Computed values

- wulfenite (PbMoO4): r²SCAN cell volume per atom 15 A^3/atom; vs experimental value: volume 14.90 Å³/atom (diffraction)
- Ni3S2 in R32: HSE06 cell volume per atom 13 A^3/atom; vs experimental value: volume 13.50 Å³/atom (diffraction)
- h-YMnO3 in P63cm, #185: rev-vdW-DF2 cell volume per atom 12 A^3/atom; vs experimental value: volume 12.41 Å³/atom (293 K, diffraction)
- NaIn(TeO3)2 in Pbca: revTPSS cell volume per atom 15 A^3/atom; vs experimental value: volume 14.96 Å³/atom (298 K, diffraction)